DFT (PBE) gives WMo2O9 (Cmmm) a mean atomic volume of 15.2 Å3/atom. DFT-LDA gives PbSn4Se5 (I4/mmm) (remark: doubtful: it includes the strain energy of another functional's geometry) a formation energy per atom of -0.38 eV atom⁻¹. r2SCAN+D3(BJ) gives a (010)-oriented surface of Ga-I (t_film = 7.6 Å) a workfunction of 4.54 eV. In the lab, Ga (Cmce) shows a work function of 4.2 eV. HSE03 predicts that a sheet of SnGeSe3S has a conduction band minimum below the vacuum level of 5.52 eV. PBE+D3(BJ) predicts that TaTe2 (P63/mmc) has a formation energy per atom of -0.32 eV atom⁻¹. DFT (PBE) gives a (10-10)-oriented surface of AlW2N (P63/mmc) (t_film = 12.3 Å) a γ_surf of 2.10 J m-2. DFT (PBEsol) predicts that the (010) surface of Ag3CuSn2 (Immm) (6.3 Å film) (remark: doubtful) has an electronic density of states near the Fermi level (within about 0.2 eV) of 0.397 states/eV per atom. DFT-LDA predicts that a (110)-oriented surface of NiFe3B2 (Fmm2) (t_film = 3.5 Å) has a net magnetization of 0.99 μB/atom.